{"formula": "InGaAl2N4", "sg": "I-42m", "case": "-2.4% biaxial strain in the (001) plane", "xc": "HSE03", "computed E_gap [eV]": 2.98}
{"formula": "ScGa2N3", "sg": "Immm", "xc": "DFT-LDA", "computed E_gap [eV]": 1.48}
{"formula": "ordered GaP0.8As0.2", "sg": "Imm2", "xc": "HSEsol", "computed E_gap [eV]": 2.05, "measured": "GaP0.8As0.2 (alloy, F-43m): band gap = 2.2 eV (300 K)"}
{"formula": "NbRu2Mo3", "sg": "Amm2", "xc": "HSE06 hybrid DFT", "computed E_gap [eV]": 0.00}